DFT results

1. Au1 C1 Mo2 [R3m]: optPBE-vdW average volume per atom 14 Å³ per atom
2. C1 Mo1 V1 [P31m]: WC average volume per atom 12 Å³ per atom
3. Al1 As1 Cd1 Se1 [R3m]: r2SCAN average volume per atom 25 Å³ per atom
4. NiAs-type aluminum arsenide: HISS average volume per atom 18 Å³ per atom [experiment: AlAs (F-43m): volume 22.67 Å³/atom (diffraction)]
5. Cd3HgSTe3 [P3m1], -1% uniaxial strain along [11-20]: PET-MAD-S 1.6 (machine-learned potential) average volume per atom 33 Å³ per atom
6. Be3 Fe1 [P4/mmm], [110] axis strained uniaxially by +1.6%: r2SCAN (remark: not the ground state) average volume per atom 9 Å³ per atom
7. Hf3 P4 Sb2 Sr3 [P1̄]: r2SCAN average volume per atom 25 Å³ per atom
8. Ag2 Cl4 Zn1 [I4̄2m]: r2SCAN average volume per atom 28 Å³ per atom
9. MgCdGe2BiAs3 [P1]: LDA average volume per atom 26 Å³ per atom
10. Rh7 Ti1 [Fm3̄m], under biaxial strain of +3% in the (001) plane: r2SCAN+SOC average volume per atom 14 Å³ per atom
11. Ca1 Ni4 S8 [R3̄m]: HSE03 average volume per atom 20 Å³ per atom
12. Ag1 Al1 Sc1 Y1 [F4̄3m]: OFR2 average volume per atom 22 Å³ per atom